- L12 Co3Ta, (111) in-plane biaxial strain of +2.4%: mBEEF near-Fermi-level density of states (DOS, window half-width ≈ 0.2 eV) 0.656 states/eV per atom, average Fermi velocity 2.978 10⁵ m/s, E(ε) − E(0) 21.39 meV atom⁻¹, average in-plane stress (σ_xx + σ_yy)/2 (tensile > 0) 12.43 GPa
- In3AlSb4 (space group R3m): r2SCAN formation energy -0.2 eV/atom
- Cu2Ga4Sc (space group R-3m, No. 166): HSE06 near-Fermi-level density of states (DOS, window half-width ≈ 0.2 eV) 0.223 states/eV per atom
- blue gold (AuIn2): r2SCAN volume per atom 24 Å³/atom; vs experiment: volume 22.91 Å³/atom (diffraction)
- HfTe2S (space group P21/m): LDA (remark: doubtful: it includes the strain energy of another functional's geometry) formation energy -0.9 eV/atom
- Ba2SrCaCd (space group P4/mmm): HISS+SOC near-Fermi-level density of states (DOS, window half-width ≈ 0.2 eV) 1.369 states/eV per atom
- Ca6SSe3Te2 (space group C2/m, No. 12): PET-OMAD-S (machine-learned potential) (remark: without LO-TO splitting) ω_max(Γ) 248 cm-1
- Ag2O4SiZn (space group I-42m, No. 121): HSE06 calculated minimum direct band gap 2.358 eV
- niobium(II) sulfide (space group I4_1md, No. 109): HSE06 frequency of the lowest Γ-point optical mode (negative values denote imaginary frequencies) 167.1 cm-1
- MoNi6Al (space group P4/mmm): LDA near-Fermi-level density of states (DOS, window half-width ≈ 0.2 eV) 0.804 states/eV per atom
- BaCaS2 (space group P6_3/mmc, No. 194): r2SCAN frequency of the lowest Γ-point optical mode (negative values denote imaginary frequencies) 60.20 cm-1, mean high-frequency relative permittivity 4.619, isotropically averaged refractive index n(λ → ∞) 2.149, signed birefringence (n_ε − n_ω) 0.076
- AsZr2 (space group I4/mmm, No. 139), at 16 GPa: HSE06 frequency of the lowest Γ-point optical mode (negative values denote imaginary frequencies) 109.8 cm-1